First-principles data

cubic perovskite yttrium monoaluminate [Pm-3m], pressurized to 2 GPa by PET-OMat-S (machine-learned potential) → relative enthalpy ΔH vs. the R-3c polymorph 103.1 meV per atom
3C-carborundum by GFN1-xTB (tight binding) → calculated minimum direct energy gap 3.830 eV; vs lab value: smallest direct gap = 5.8 eV (3C, X5v-X1c critical point transition, assigned with band calculation, reflectivity)
SiSe2 (silicon(IV) selenide) [P-3m1] by PBE+D3(BJ) → formation energy -0.4 eV/atom; vs lab value: SiSe2 (Ibam): formation enthalpy = -0.61 eV/atom (298 K, thermochemical tables)
PtSe2 (platinum(IV) selenide), nanosheet, -2.4% in-plane uniaxial strain perpendicular to the shortest lattice vector by HSE06 → calculated band gap E_g 1.8 eV
GaInO3 [P63/mmc], same cell size and shape as ScInO3 by HSEsol → calculated minimum direct energy gap 2.218 eV; vs lab value: unstrained GaInO3 (β-Ga2O3 type, C2/m): band gap = 3.3 eV (approximate)
ordered Ga0.5In0.5CuO2 [P-3m1] by GW (G₀W₀@PBE) → calculated band gap E_g 1.5 eV
Hf2ZrTiS8 [P2/m] by PBE (remark: doubtful) → average electron effective mass 0.62 m_e
ZrO2 [Pbcn] by PBE → ε_s 29; vs lab value: ZrO2 (phase not stated): static permittivity = 25
ordered Zn0.5Cd0.5Te [P-4m2], (001) plane strained biaxially by +3.6%, remaining dimensions unchanged by PBE0 → calculated minimum direct energy gap 2.345 eV
IrSn2 [Fm-3m], pressurized to 3 GPa by LDA → density of states within about 0.2 eV of the Fermi energy 0.408 states/eV per atom, average Fermi velocity 7.909 10⁵ m/s
Mg2Zn3O5 [Imm2], -1% biaxial strain in the (010) plane by PBE → calculated minimum direct energy gap 1.606 eV; vs lab value: Zn0.6Mg0.4O (alloy, wurtzite, P63mc): optical gap = 4.35 eV (film, 298 K, approximate, excitonic absorption edge, barrier layers, optical transmittance)
Mo2Si5C7 [R3m], at 8 GPa by PBE → density of states within about 0.4 eV of the Fermi energy 0.265 states/eV per atom
WMo4 [I4/m] by PET-OMat-S (machine-learned potential) → average volume per atom 16 Å³/atom
ordered Ge1.5Si1.5N4 [Pm] by revTPSS → calculated minimum direct energy gap 3.215 eV
Cu2FBr [Pmmn] by PBE → formation energy -0.5 eV/atom
ordered ZnSn0.5Si0.25Ge0.25O3 [R3], pressurized to 10 GPa by PBE → ΔV/V -4.710 %
ordered CdSe0.5Te0.5 [R3m] by PBE+D3(BJ) → formation energy -0.3 eV/atom
LaFe3Si2 [P6/mmm] by SevenNet-l3i5 (machine-learned potential) (remark: without LO-TO splitting) → top zone-centre optical mode 378 cm^-1
ordered Sn0.125Si0.375Ge0.5 [P-43m], (001) plane strained biaxially by +2%, remaining dimensions unchanged by HSE06@PBE → calculated minimum direct energy gap 0.594 eV
Ta5N6 [P63/mcm], +1.6% [11-20] uniaxial strain by PBE → cell parameter along the c axis 10.41 Å, mass density 13.22 g/cm3, ⟨d_NN⟩ 2.153 Å, minimum first-shell coordination distance d_min of Ta 2.135 Å, maximum distance from Ta to its first-shell neighbors 2.218 Å, mean lateral strain ε_lat -0.393 %; vs lab value: unstrained Ta5N6 (hexagonal, P63/mcm): a = 5.213, c = 10.426 Å
Li2CdPb [Fm-3m] by PBE → density of states within about 0.2 eV of the Fermi energy 0.339 states/eV per atom, average Fermi velocity 10.39 10⁵ m/s, Drude plasma energy ħω_p averaged over directions 6.872 eV, directionally averaged resistivity–mean free path product 11.20 10⁻¹⁶ Ω m²
Pt2CoNi [I-4m2] by PBE (remark: doubtful: it includes the strain energy of another functional's geometry) → formation energy 0.0 eV/atom
wurtzite cuprous chloride [P63mc], -0.8% [1-100] uniaxial strain by RPBE → calculated band gap E_g 0.6 eV; vs lab value: unstrained CuCl (F-43m): band gap = 3.35 eV
InAs (indium(III) arsenide) [Pa-3] by GFN1-xTB (tight binding) (remark: without LO-TO splitting) → top zone-centre optical mode 235 cm^-1; vs lab value: InAs (F-43m): highest zone-centre phonon = 221.8 cm⁻¹ (polycrystal, 295 K, micro-Raman)